Simulation summary

Compound; Space group; System; observed; Method; Result
CdZnTe2; P-4m2, tetragonal; Sb_Cd center, sublattice concentration 1/8; -; HSE06; "net magnetic moment of the simulation cell (spin only) 0.999 Bohr magnetons; maximum local spin moment 0.027 Bohr magnetons"
WS2 (tungsten(IV) sulfide); P6_3/mmc, hexagonal; atomically thin sheet, 5L; WS2 (R3m): electron affinity = 3.62 eV (film, 1 layer, inverse photoemission with UPS); LDA; electron affinity 4.38 eV
LiAgCl2; P4/mmm, tetragonal; -; -; PBEsol; "maximum zone-centre vibrational frequency of the computational cell 211.7 cm⁻¹; excess enthalpy over a mechanical mixture of Fm-3m LiCl and Fm-3m AgCl 26.86 meV per atom"
SnGe4C (11-20); P3m1, trigonal; d_slab = 7.7 Å; -; PBEsol; DOS near EF (about ±0.2 eV) 0.332 states/eV per atom